DFT results

[DFT-r2SCAN] NiHf2N2 (space group #139): formation energy from the elements = -1.56 eV/atom
[DFT-r2SCAN] BiInS2 (space group Cmcm): formation energy from the elements = -0.38 eV/atom
[DFT-r2SCAN] Y2ZnSi3 (space group Imm2): formation energy from the elements = -0.72 eV/atom
[r2SCAN+rVV10] Te17Se12 (space group #1): formation energy from the elements = 0.11 eV/atom
[DFT-r2SCAN] bridgmanite (MgSiO3) (space group #62): formation energy from the elements = -2.87 eV/atom [lab value: formation enthalpy -2.9955 eV/atom (perovskite (orthorhombic), 298 K)]
[DFT-r2SCAN] Fe5CoGa2 (space group #160): formation energy from the elements = -0.10 eV/atom
[DFT-r2SCAN] Ba4MgSi2N6 (space group #70): formation energy from the elements = -1.15 eV/atom
[DFT-r2SCAN] Ba3AlO (space group Pm-3m): formation energy from the elements = -1.20 eV/atom
[HSEsol] SrAg3F6 (space group #65): formation energy from the elements = -1.95 eV/atom
[DFT-r2SCAN] Ca2AuN (space group #63): formation energy from the elements = -0.92 eV/atom
[DFT-r2SCAN] Ca2ScTaO6 (space group P21/c): formation energy from the elements = -3.50 eV/atom
[r2SCAN+U] Li4Mn3O8 (space group #166): formation energy from the elements = -2.09 eV/atom
[r2SCAN+rVV10] Cs3ScF6 (space group P21/c), no spin: formation energy from the elements = -3.60 eV/atom
[DFT-HSE06] wolframite-type NiMoO4: formation energy from the elements = -1.79 eV/atom [lab value: NiMoO4 (C2/m): formation enthalpy -251.3 kcal/mol, or -1.816 eV/atom (298 K)]
[rev-vdW-DF2] HfTe3 (space group #11): formation energy from the elements = -0.62 eV/atom
[r2SCAN+rVV10] AgIn2AsSe2 (space group #8): formation energy from the elements = -0.43 eV/atom
[r2SCAN+U] AlCrF6 (space group #225): formation energy from the elements = -3.44 eV/atom
[DFT-r2SCAN] NdFe2Al (space group #51): formation energy from the elements = -0.18 eV/atom
[DFT-r2SCAN] RbNaS (space group #129): formation energy from the elements = -1.28 eV/atom
[DFT-r2SCAN] Zr4Fe4Ge7 (space group #139): formation energy from the elements = -0.51 eV/atom
[DFT-r2SCAN] Ti6PtSb (space group Pm-3): formation energy from the elements = -0.56 eV/atom
[DFT-r2SCAN] Ni3Sn-type Ti3In: formation energy from the elements = -0.18 eV/atom
[DFT-r2SCAN] Cu6MgO8 (space group #225): formation energy from the elements = -1.00 eV/atom
[DFT-r2SCAN] Zr3N (space group #167): formation energy from the elements = -1.02 eV/atom
[DFT-r2SCAN] Ru7Rh (space group #187): formation energy from the elements = 0.00 eV/atom
[r2SCAN+U] K2NaMnF6 (space group #139): formation energy from the elements = -3.02 eV/atom
[DFT-r2SCAN] Heusler Co2FeSi: formation energy from the elements = -0.42 eV/atom [lab value: formation enthalpy -154 kJ/mol, or -0.398 eV/atom (powder, 298 K, high-temperature direct synthesis calorimetry)]
[DFT-r2SCAN] ScTi4N5 (space group #12): formation energy from the elements = -1.99 eV/atom
[DFT-r2SCAN] Zr2N2Se (space group P63/mmc): formation energy from the elements = -1.89 eV/atom
[DFT-r2SCAN] DyAuSn (space group #186): formation energy from the elements = -0.92 eV/atom
[r2SCAN+rVV10] In5As3S3 (space group #25): formation energy from the elements = -0.49 eV/atom
[DFT-r2SCAN] delta-Ni2Al3: formation energy from the elements = -0.64 eV/atom [lab value: formation enthalpy -67.5 kcal/mol (298 K)]